| formula | symmetry | case | functional | result | expt. |
|---|---|---|---|---|---|
| Al2TlIn2Sb5 | #44 | at 3 GPa | DFT-PBEsol | lowest optical phonon frequency at Γ (imaginary shown as negative) 12.05 cm-1 | - |
| BaSiN2 | #122 | +1.6% biaxial strain in the (110) plane | DFT-r2SCAN | lowest optical phonon frequency at Γ (imaginary shown as negative) 59.07 cm-1; one-third of the trace of the high-frequency dielectric tensor 5.609; directionally averaged long-wavelength refractive index 2.368 | - |
| ScNa2CsCl6 | #146 | - | DFT-r2SCAN | lowest optical phonon frequency at Γ (imaginary shown as negative) 30.65 cm-1; one-third of the trace of the high-frequency dielectric tensor 2.646; directionally averaged long-wavelength refractive index 1.627; Δn (ne − no) -0.007 | - |
| InZn2N | #194 | - | PET-MAD-S 1.6 (machine-learned potential) | lowest optical phonon frequency at Γ (imaginary shown as negative) -43.44 cm-1 | - |
| Tl3Pd2 | #164 | -2.4% biaxial strain in the (10-10) plane | vdW-DF | lowest optical phonon frequency at Γ (imaginary shown as negative) 43.00 cm-1 | - |
| ordered Mg0.75Zn0.25Se | #166 | - | PET-OMAD-S (machine-learned potential) | lowest optical phonon frequency at Γ (imaginary shown as negative) 50.37 cm-1 | - |
| Ta2NbWS6 | R3 | - | PET-OMAD-S (machine-learned potential) | lowest optical phonon frequency at Γ (imaginary shown as negative) 107.1 cm-1 | - |
| ordered Hf0.5Zr0.5RuBi | #115 | - | DFT-HSE06 | lowest optical phonon frequency at Γ (imaginary shown as negative) 65.89 cm-1 | - |
| Zn2TiSnO6 | R3 | on the lattice of Zn2TiGeO6 | SevenNet-l3i5+D3(BJ) (machine-learned potential) | lowest optical phonon frequency at Γ (imaginary shown as negative) 124.1 cm-1 | - |
| marcasite-type RuAs2 | #58 | +3% uniaxial strain along [001] | DFT-r2SCAN | lowest optical phonon frequency at Γ (imaginary shown as negative) 132.1 cm-1; isotropic average of the lattice thermal conductivity tensor at 300 K 31.72 W/(m·K); directionally averaged lattice thermal conductivity at 300 K without isotope scattering 34.63 W/(m·K) | unstrained RuAs2 (Pnnm): thermal conductivity 16 W/(m K) (polycrystal, 295 K, laser flash) |
| ordered Cd0.25Zn0.75Se0.75Te0.25 | #8 | - | DFT-r2SCAN | lowest optical phonon frequency at Γ (imaginary shown as negative) 32.18 cm-1 | - |
| Nb4B2SnTe | #187 | +1.2% uniaxial strain along [11-20] | DFT-r2SCAN | lowest optical phonon frequency at Γ (imaginary shown as negative) 87.99 cm-1 | - |